Calculated properties

Compound, Space group, lab value, Method, Result
MnZr₄(PO₄)₆, R-3, -, HSE, computed Eg^dir 5.82 eV
Ga₄Cr₂O₉, P-3c1, -, HSE, computed Eg^dir 5.05 eV; computed energy gap including spin-orbit interaction 4.91 eV
SrCaLaBiO₆, Pc, -, r2SCANh, computed Eg^dir 4.13 eV; computed energy gap including spin-orbit interaction 3.92 eV; density 6.42 g/cm3; formation energy with respect to competing phases -25 meV/atom
NaInSe₂, Fd-3m, -, HSE, computed Eg^dir 2.13 eV
BaY₂ZnO₅, I4/mcm, -, r²SCAN, computed Eg^dir 3.86 eV
OsSbTe, P2₁/c, -, HSE, computed Eg^dir 1.97 eV
coesite (silica), -, "SiO2 (P42/mnm): optical gap = 8.75 eV (single crystal, 290 K, optical absorption threshold)", HSE, computed Eg^dir 7.90 eV
Na3YSi6O15, C2/m, -, HSE, computed Eg^dir 6.58 eV; computed energy gap including spin-orbit interaction 6.51 eV